First-principles data

DFT-PBEsol gives MnFe in Pm-3m, No. 221 an average volume per atom of 11 Å³/atom.
SCAN gives bcc nickel an average volume per atom of 10 Å³/atom. Experiment gives Ni (Fm-3m) a volume of 10.94 Å³/atom (diffraction).
DFT-PBE gives bismuth manganite in R3m, No. 160 an average volume per atom of 13 Å³/atom.
DFT-PBEsol gives ZrNbSi2 in Immm, No. 71 an average volume per atom of 17 Å³/atom.
DFT-PBE predicts that vacancy-ordered double perovskite cesium hexachloroplumbate(IV) has an average volume per atom of 35 Å³/atom. Experimentally, it has a volume of 31.39 Å³/atom (diffraction).
DFT-PBE gives Sr3Mg3FeBi4 in P6_3mc, No. 186 an average volume per atom of 32 Å³/atom.
PBE+D3 predicts that ordered Ga0.75Al0.25P0.75As0.25 in Cm, No. 8 (+1% biaxial strain parallel to (001)) has an average volume per atom of 22 Å³/atom.
PET-OMat-S (machine-learned potential) gives IrCo2 in Immm, No. 71 (+1.5% biaxial strain parallel to (010)) an average volume per atom of 12 Å³/atom.
DFT-PBEsol gives MoAlB MAB phase (5 GPa) an average volume per atom of 11 Å³/atom. When MoAlB (Cmcm) at ambient pressure is measured, the volume is 11.61 Å³/atom (diffraction).
PBE+D3(BJ) gives MgZn2-type BaMg2 (remark: doubtful: the cell isn't fully relaxed) an average volume per atom of 33 Å³/atom. Experiment gives BaMg2 (P63/mmc) a volume of 34.16 Å³/atom (diffraction).
DFT-PBE predicts that AsNbO4 in P-4m2, No. 115 has an average volume per atom of 11 Å³/atom.
PET-OMat-S (machine-learned potential) predicts that CdNiSeTe in R3m, No. 160 has an average volume per atom of 26 Å³/atom.